First-principles data

| Formula | Space group | System | expt. | Functional | Remark | Result |
|---|---|---|---|---|---|---|
| tetragonal NiAgIn₄ | P4/mmm, #123 | - | - | HSE03 | - | density of electronic states g(E) within roughly 0.4 eV on either side of the Fermi level 0.346 states/eV per atom |
| monoclinic W₂MoAl₈ | C2/m, #12 | mercury at the aluminum position (Hg_Al) (next to 7 Al and 5 W), substituted fraction x = 1/24 | - | LDA | doubtful: the average over energy may be far from the value at the Fermi level itself, and can even change the other way | density of electronic states g(E) within roughly 0.4 eV on either side of the Fermi level 0.246 states/eV per atom |
| orthorhombic ZrInSb₂ | Amm2, #38 | yttrium at the zirconium position (Y_Zr), substituted fraction x = 1/6 | - | HSE06 | - | density of electronic states g(E) within roughly 0.4 eV on either side of the Fermi level 0.298 states/eV per atom |
| tetragonal Ca₄GaP | P4/mmm, #123 | - | - | r2SCAN+SOC | - | density of electronic states g(E) within roughly 0.4 eV on either side of the Fermi level 0.406 states/eV per atom |
| tetragonal Ba₄BiP | P4/mmm, #123 | - | - | WC | - | density of electronic states g(E) within roughly 0.4 eV on either side of the Fermi level 1.032 states/eV per atom |
| triclinic La₅B₂N₄O₂ | P1̄, #2 | - | - | HSE12s | - | density of electronic states g(E) within roughly 0.4 eV on either side of the Fermi level 0.203 states/eV per atom |
| cubic NpS | Pm3̄m, #221 | - | NpS (Fm-3m): ordered moment 0.9 μB (for Np) | LDA | - | density of electronic states g(E) within roughly 0.4 eV on either side of the Fermi level 2.451 states/eV per atom; spin polarization ratio near the Fermi energy 79.20 %; maximum site-projected spin moment 3.728 Bohr magnetons |
| antiperovskite La₃AlN | - | germanium at the aluminum position (Ge_Al), substituted fraction x = 1/8 | - | HISS | - | density of electronic states g(E) within roughly 0.4 eV on either side of the Fermi level 0.387 states/eV per atom |